{"compound": "B2Os3U", "space_group": "P6/mmm, No. 191", "method": "DFT-PBEsol", "spin polarisation of the electronic states near the Fermi level [%]": 22.86, "largest atomic spin magnetic moment [μB]": 1.133}
{"compound": "CoPt3 (100) surface", "space_group": "I4/mmm, No. 139", "system": "5.7 Å film", "method": "BEEF-vdW", "remark": "doubtful", "spin polarisation of the electronic states near the Fermi level [%]": -45.17}
{"compound": "Ba4Bi3FeO12", "space_group": "Im-3m, No. 229", "system": "neutral point defect V_O (next to 2 Bi), 40-atom cell", "method": "DFT-HSE06", "remark": "doubtful", "spin polarisation of the electronic states near the Fermi level [%]": 12.88, "M_tot per cell [μB]": 9.235}
{"compound": "Mg2VO4", "space_group": "Fd-3m", "system": "Cl substituting for O, 12.5% Cl", "method": "DFT-r2SCAN", "spin polarisation of the electronic states near the Fermi level [%]": 100, "M_tot per cell [μB]": 3}
{"compound": "CoCu3Sc4 (110) surface", "space_group": "P4/mmm, No. 123", "system": "8.9 Å film", "method": "HISS", "spin polarisation of the electronic states near the Fermi level [%]": 1.21, "largest atomic spin magnetic moment [μB]": 1.699}
{"compound": "GdSnO", "space_group": "P4/nmm", "method": "DFT-PBEsol", "spin polarisation of the electronic states near the Fermi level [%]": -7.08, "largest atomic spin magnetic moment [μB]": 6.828}
{"compound": "double perovskite Ba2CoMoO6", "method": "DFT-r2SCAN", "spin polarisation of the electronic states near the Fermi level [%]": -99.75, "largest atomic spin magnetic moment [μB]": 2.714, "experiment": "ordered moment = 2 μB (for Co, 4 K, neutron diffraction)"}
{"compound": "Co4NiPd (11-20) surface", "space_group": "P3m1, No. 156", "system": "5.1 Å film", "method": "DFT-r2SCAN", "remark": "doubtful", "spin polarisation of the electronic states near the Fermi level [%]": -62.65}
{"compound": "cubic BaFeO3", "system": "point defect Lu_Ba, 1 in 8", "method": "DFT-HSE06", "remark": "doubtful", "spin polarisation of the electronic states near the Fermi level [%]": 99.94}
{"compound": "LaNiO3", "space_group": "R-3c", "system": "V substituting for Ni, 1 in 8", "method": "r2SCAN+rVV10", "spin polarisation of the electronic states near the Fermi level [%]": 88.56, "M_tot per cell [μB]": 9, "largest atomic spin magnetic moment [μB]": 1.379}
{"compound": "Cu7Ni5", "space_group": "P3m1, No. 156", "method": "DFT-PBEsol", "remark": "doubtful", "spin polarisation of the electronic states near the Fermi level [%]": -35.62}
{"compound": "EuHg (110) surface", "space_group": "Pm-3m, No. 221", "system": "13.4 Å film", "method": "DFT-PBEsol", "spin polarisation of the electronic states near the Fermi level [%]": 58.83, "largest atomic spin magnetic moment [μB]": 6.911}
{"compound": "In3Pt2", "space_group": "P-3m1, No. 164", "system": "point defect Cr_In (6-fold site), 1 in 18", "method": "DFT-PBEsol", "spin polarisation of the electronic states near the Fermi level [%]": 18.07}
{"compound": "Al3Ba2Cu6Eu", "space_group": "C2/m, No. 12", "method": "HISS", "spin polarisation of the electronic states near the Fermi level [%]": -5.97, "largest atomic spin magnetic moment [μB]": 7.004, "mixing energy relative to BaCu2Al and EuCu2Al in the R-3m structure [meV per atom]": 4.628}
{"compound": "Al2FeSc (110) surface", "space_group": "P4/mmm, No. 123", "system": "4.1 Å film", "method": "rMS-RPBEl", "remark": "doubtful", "spin polarisation of the electronic states near the Fermi level [%]": -24.63}
{"compound": "PrNiGe2", "space_group": "Cmcm", "system": "(001) surface, 4.2 Å film", "method": "DFT-PBEsol", "spin polarisation of the electronic states near the Fermi level [%]": 60.02, "largest atomic spin magnetic moment [μB]": 2.045}